{"formula": "PtTe5", "sg": "P2/m", "xc": "HSE06", "remark": "without LO-TO splitting", "highest zone-center phonon frequency [cm-1]": 174}
{"formula": "rhombohedral STO", "sg": "R3̄, rhombohedral", "xc": "PBEsol", "remark": "without LO-TO splitting", "highest zone-center phonon frequency [cm-1]": 688, "experimental value": "SrTiO3 (cubic perovskite, Pm-3m): highest zone-centre phonon 546 cm⁻¹ (earlier experimental reports)"}
{"formula": "delafossite LaCuO2", "sg": "R-3m", "xc": "rev-vdW-DF2", "remark": "without LO-TO splitting", "highest zone-center phonon frequency [cm-1]": 627, "experimental value": "highest zone-centre phonon 652 cm⁻¹ (3-layer polytype, powder, Raman)"}
{"formula": "hexagonal ScPtGa", "sg": "P6₃/mmc, hexagonal", "xc": "MACE-MPA-0 (machine-learned potential)", "remark": "without LO-TO splitting", "highest zone-center phonon frequency [cm-1]": 217}
{"formula": "orthorhombic TiNi₅", "sg": "Cmmm, orthorhombic", "case": "[001] axis strained by -3%, remaining dimensions unchanged", "xc": "PBEsol", "remark": "without LO-TO splitting", "highest zone-center phonon frequency [cm-1]": 306}
{"formula": "tetragonal ordered HgGe₀.₅Si₀.₅As₂", "sg": "I4̄, tetragonal", "case": "+2% axial strain in the [001] direction", "xc": "PBEsol", "remark": "without LO-TO splitting", "highest zone-center phonon frequency [cm-1]": 358}
{"formula": "tetragonal ordered Mg₀.₇₅Cd₀.₂₅Te", "sg": "P4̄m2, tetragonal", "xc": "PBE0-1/3", "remark": "without LO-TO splitting", "highest zone-center phonon frequency [cm-1]": 287}
{"formula": "hexagonal CuYGe", "sg": "P6₃mc, hexagonal", "xc": "r2SCAN", "remark": "doubtful; without LO-TO splitting", "highest zone-center phonon frequency [cm-1]": 241}
{"formula": "La3RuZn2", "sg": "P4/mmm", "case": "-0.8% biaxial strain in the (001) plane", "xc": "PBEsol", "remark": "without LO-TO splitting", "highest zone-center phonon frequency [cm-1]": 133}
{"formula": "SC16 gallium arsenide", "xc": "LDA", "remark": "without LO-TO splitting", "highest zone-center phonon frequency [cm-1]": 255, "experimental value": "GaAs (F-43m): highest zone-centre phonon 269 cm⁻¹ (far-infrared ellipsometry)"}
{"formula": "trigonal ScGe₂SbSe₅", "sg": "P3m1, trigonal", "xc": "r²SCAN+rVV10", "remark": "without LO-TO splitting", "highest zone-center phonon frequency [cm-1]": 285}
{"formula": "MoPt2-type VPt2", "sg": "Immm", "case": "-2.25% biaxial strain in the (010) plane, other dimensions held", "xc": "HSE06", "remark": "without LO-TO splitting", "highest zone-center phonon frequency [cm-1]": 264}
{"formula": "trigonal ordered YAl₀.₅Ga₀.₅WO₆", "sg": "P3̄, trigonal", "xc": "r2SCAN", "remark": "without LO-TO splitting", "highest zone-center phonon frequency [cm-1]": 912}
{"formula": "tetragonal Sr₄SbPBr₂", "sg": "I4̄m2, tetragonal", "case": "pressurized to 1 GPa", "xc": "r2SCAN", "remark": "without LO-TO splitting", "highest zone-center phonon frequency [cm-1]": 260}
{"formula": "cubic MgZrAuAg", "sg": "F4̄3m, cubic", "xc": "WC", "remark": "without LO-TO splitting", "highest zone-center phonon frequency [cm-1]": 254}
{"formula": "tetragonal ordered Mg₀.₂₅Cd₀.₂₅Hg₀.₅Se", "sg": "I4̄2m, tetragonal", "case": "-1.6% axial strain in the [100] direction", "xc": "PET-OMAD-S+D3(BJ) (machine-learned potential)", "remark": "without LO-TO splitting", "highest zone-center phonon frequency [cm-1]": 291}
{"formula": "tetragonal ordered Cs₀.₅RbK₀.₅S", "sg": "P4̄m2, tetragonal", "case": "+3.6% axial strain in the [100] direction", "xc": "r2SCAN", "remark": "without LO-TO splitting", "highest zone-center phonon frequency [cm-1]": 177}
{"formula": "tetragonal Sc₃NiCu₂", "sg": "P4/mmm, tetragonal", "xc": "PET-OMat-S (machine-learned potential)", "remark": "without LO-TO splitting", "highest zone-center phonon frequency [cm-1]": 238}
{"formula": "Rh5Ge3", "sg": "Cmmm", "xc": "PET-OMat-S (machine-learned potential)", "remark": "without LO-TO splitting", "highest zone-center phonon frequency [cm-1]": 287}
{"formula": "half-Heusler CuMgBi", "sg": "F4̄3m, cubic", "case": "pressurized to 3 GPa", "xc": "SG4", "remark": "without LO-TO splitting", "highest zone-center phonon frequency [cm-1]": 217}
{"formula": "MgCd2Hg2Se5", "sg": "I-4m2", "case": "-2.4% uniaxial strain along [110]", "xc": "HSE06", "remark": "without LO-TO splitting", "highest zone-center phonon frequency [cm-1]": 299}
{"formula": "tetragonal CdPt₅As", "sg": "P4/mmm, tetragonal", "case": "constrained to the CdPt₅P lattice", "xc": "PBEsol", "remark": "without LO-TO splitting", "highest zone-center phonon frequency [cm-1]": 260}
{"formula": "cubic La₃CoSn", "sg": "Pm3̄m, cubic", "xc": "SevenNet-l3i5 (machine-learned potential)", "remark": "without LO-TO splitting", "highest zone-center phonon frequency [cm-1]": 151}
{"formula": "trigonal InGaAl₄P₆", "sg": "P3m1, trigonal", "case": "biaxial ε_∥ = -2%, (0001) plane", "xc": "r2SCAN", "remark": "without LO-TO splitting", "highest zone-center phonon frequency [cm-1]": 490}
{"formula": "FeGa3", "sg": "P42/mnm", "xc": "r2SCAN", "remark": "without LO-TO splitting", "highest zone-center phonon frequency [cm-1]": 346, "experimental value": "highest zone-centre phonon 332 cm⁻¹ (at 300 K, by infrared reflectance, on a single crystal)"}
{"formula": "MoZn4", "sg": "Im-3m", "xc": "HSE06", "remark": "doubtful; without LO-TO splitting", "highest zone-center phonon frequency [cm-1]": 255}
{"formula": "trigonal BaPdBiO₆", "sg": "P312, trigonal", "xc": "LDA", "remark": "without LO-TO splitting", "highest zone-center phonon frequency [cm-1]": 619}
{"formula": "Ta2W4Nb", "sg": "R-3m", "xc": "HSE06", "remark": "without LO-TO splitting", "highest zone-center phonon frequency [cm-1]": 250}
{"formula": "GeSb2Te4", "sg": "R3m", "xc": "rVV10", "remark": "without LO-TO splitting", "highest zone-center phonon frequency [cm-1]": 171, "experimental value": "GeSb2Te4 (alloy, R-3m): highest zone-centre phonon 172.5 cm⁻¹ (film, Raman scattering at 633 nm)"}
{"formula": "ilmenite nickel(II) titanate", "sg": "R3̄, rhombohedral", "xc": "HSE06", "remark": "not the ground state; without LO-TO splitting", "highest zone-center phonon frequency [cm-1]": 724, "experimental value": "highest zone-centre phonon 705 cm⁻¹ (powder, Raman spectroscopy)"}
{"formula": "tetragonal TiMo₂Cr", "sg": "P4/mmm, tetragonal", "xc": "MACE-MPA-0 (machine-learned potential)", "remark": "without LO-TO splitting", "highest zone-center phonon frequency [cm-1]": 266}
{"formula": "AlPS4", "sg": "I-4", "case": "+1.5% biaxial strain in the (001) plane", "xc": "PBEsol", "remark": "without LO-TO splitting", "highest zone-center phonon frequency [cm-1]": 543}